First-principles data

According to DFT-PBEsol, WN2 (P-6m2) (+2% uniaxial strain along [1-100], other dimensions held) has a total (electronic + ionic) dielectric constant of 13.9.
At the DFT-PBEsol level, monoclinic barium sulfite (#11) shows a volume of 15.9 Å3/atom.
According to DFT-r2SCAN, trigonal InAlAsBi (#156) has a volume of 30.0 Å3/atom.
At the HSEsol level, orthorhombic AgYOS (#25) (on the lattice of KYOS) shows a calculated Eg^dir of 1.069 eV.
According to DFT-r2SCAN, tetragonal KGe2Br5 (#140) has a heat of formation of -1.05 eV per atom.
According to optB88-vdW, TaMoS2Se2 (P3m1) has a volume of 20.7 Å3/atom.
At the rSCAN level, trigonal Pt2Al3 (#164) shows a volume of 15.9 Å3/atom.
At the DFT-r2SCAN level, an ultrathin sheet of HfSnS2Se2 (+2% uniaxial strain in its plane, at right angles to a shortest lattice vector, other dimensions held) shows a mean NN distance of 2.578 Å, a thickness t measured between outermost atomic centres of 2.994 Å, a minimum distance from S to its nearest neighbors of 2.496 Å and a maximum first-shell bond length around sulfur of 2.824 Å.
According to PET-MAD-S 1.6 (machine-learned potential), orthorhombic Ti8CN3 (#21) (+3% biaxial strain in the (001) plane) has an E_strained − E_unstrained of 21.26 meV per atom and a mean in-plane stress (negative in compression) of 8.623 GPa.
At the DFT-r2SCAN level, cubic yttrium phosphide (#225) shows a bulk modulus of 90 GPa.
According to SCAN, cubic LiZrPt2 (#225) has a volume of 15.9 Å3/atom.
At the DFT-PBE level, Sr3ZrTi2O9 (P4/mmm) (-1.5% biaxial strain in the (001) plane) shows a volume of 12.8 Å3/atom.
According to AM05, tetragonal TiTaN2 (#123) has a volume of 9.9 Å3/atom.
According to DFT (LDA), NiAs2O6 (P-31m) has a calculated E_gap of 0.79 eV.
According to DFT-r2SCAN, B1 potassium fluoride (at 4 GPa) has a volume of 17.2 Å3/atom. Experimentally, KF (Fm-3m) at ambient pressure has a volume of 19.11 Å³/atom (diffraction).
According to DFT (LDA), hexagonal TlScS2 (#194) (-1% biaxial strain in the (0001) plane) has an E_strained − E_unstrained of 1.624 meV per atom and a mean in-plane stress (negative in compression) of -1.227 GPa.
At the DFT-PBE level, rhombohedral Sc2InAlN4 (#166) (-2% uniaxial strain along [0001]) shows a calculated E_gap of 1.34 eV.
According to DFT-PBEsol, monoclinic PtNi7Ge2Si6 (#6) has a density of electronic states g(E) within roughly 0.4 eV on either side of the Fermi level of 0.287 states/eV per atom.
At the DFT-PBEsol level, cubic W3Ru (#223) shows a calculated E_gap of 0.00 eV.
At the HSE06@PBE level, hexagonal SrIn2P2 (#194) (-1.5% uniaxial strain along [0001]) shows a calculated Eg^dir of 0.905 eV.
According to PET-OMAD-S (machine-learned potential), Hf3Zr2N5 (R-3m) (+1% uniaxial strain along [1-100]) has a volume of 11.6 Å3/atom.
According to PBE+D3(BJ), orthorhombic lead metastannate (#63) has a crystal density of 8.740 g/cm3, a mean NN distance of 2.178 Å, a lattice parameter a of 3.227 Å, a b of 11.10 Å, a lattice parameter c of 7.937 Å and a mean distance d_avg of the 6 nearest atoms from the Sn site of 2.117 Å. As measured, PbSnO3 (phase not stated) has a density of 8.1 g/cm³.
According to PBE+D4, orthorhombic Li3Mg3Ag2 (#38) (+1% biaxial strain in the (001) plane) has a density of electronic states g(E) within roughly 0.2 eV on either side of the Fermi level of 0.337 states/eV per atom.
At the PET-OMAD-S (machine-learned potential) level, D019 yttrium trialuminide (#194) (-2.4% biaxial strain in the (0001) plane) (remark: without LO-TO splitting) shows a highest Γ-point phonon frequency of 306 cm⁻¹.
At the DFT-PBE level, trigonal Ge2V2Te5 (#164) shows a total magnetic moment per atom of 0.46 μB/atom.
At the Tersoff (force field) level, monoclinic SiGe (#8) (-2% biaxial strain in the (010) plane) shows a volume of 20.7 Å3/atom.
At the rSCAN level, B2 CoFe (Pm-3m) (at 6 GPa) shows a volume of 11.0 Å3/atom. Measurements on CoFe (Pm-3m) at ambient pressure find a volume of 11.66 Å³/atom (diffraction).
At the DFT-PBE level, rhombohedral PbAl2HfO6 (#155) shows a calculated Eg^dir of 3.196 eV.
At the DFT-PBE level, CsKI2 (P-3m1) shows a bulk modulus of 9 GPa.
According to DFT (LDA), trigonal Ge2Sc2Se5 (#164) has a heat of formation of -1.03 eV per atom.
At the DFT-PBEsol level, trigonal AuCuCl2 (#156) shows a calculated Eg^dir of 0.173 eV.
According to MS2, ScGaN2 (P4/mmm) (remark: doubtful: it includes the strain energy of another functional's geometry) has a heat of formation of -1.00 eV per atom.